DFT results

PET-OMat-S (machine-learned potential) predicts that trigonal Be₃HgS₂Te₂ (P3m1, #156) (remark: doubtful: it relaxed to a cell whose proportions differ from the given one's by over 8%) has a volume of 24.2 Å³ per atom.
DFT (PBE) predicts that B2 ruthenium aluminide (-1.2% uniaxial strain along [001]) (remark: without LO-TO splitting) has a top optical phonon of 313 cm⁻¹.
optB88-vdW gives Rb3NbO8 (I-42m) (-1.5% biaxial strain in the (100) plane, other dimensions held) a calculated band gap of 2.88 eV.
DFT (PBEsol) gives rhombohedral Al₂Cu₃Ag₃ (R3̄m, #166) (-3.6% biaxial strain in the (0001) plane) a calculated band gap of 0.00 eV.
In experiments on CuCl (F-43m), the band gap is 3.39 eV (γ). B3LYP predicts that zinc-blende CuCl (F-43m) has a calculated band gap of 2.35 eV.
GW (G₀W₀@PBE) gives trigonal ScLiS₂ (P3m1, #156) (on the lattice of LiGaS2) a calculated band gap of 3.38 eV.
rVV10 gives Hf2CH (R-3m) a calculated band gap of 0.00 eV.
PBE+D3(BJ) predicts that trigonal MoWS₂Se₂ (P3m1, #156) (-0.5% biaxial strain in the (0001) plane) has a lattice constant a of 3.195 Å, a lattice constant c of 12.41 Å, a density of 7.594 g/cm³, a mean distance to the nearest neighbour of 2.444 Å, a shortest distance from S to its first shell of neighbours of 2.400 Å and a longest distance from S to its first shell of neighbours of 2.408 Å.
When TiO (C2/m) is measured, the volume is 10.80 Å³/atom (diffraction). DFT-LDA gives α-titanium monoxide a volume of 10.2 Å³ per atom.
In experiments on unstrained SnWO4 (Pnna), the volume is 13.65 Å³/atom (diffraction). DFT (PBEsol) gives alpha-SnWO₄ (+2% biaxial strain in the (100) plane) a volume of 14.0 Å³ per atom.
PBE+SOC predicts that Cd4S3Se (R3m) has a hole mass (harmonic mean over directions) of 0.292 m_e.
DFT (PBEsol) predicts that monoclinic BiCs₂SbO₄ (C2, #5) (C2 order with 33% unlike pairs) has a density of 5.796 g/cm³, a mean distance to the nearest neighbour of 2.256 Å, a lattice constant a of 17.42 Å, a lattice constant b of 9.506 Å, a lattice constant c of 7.016 Å and a β of the conventional cell of 102.2 °.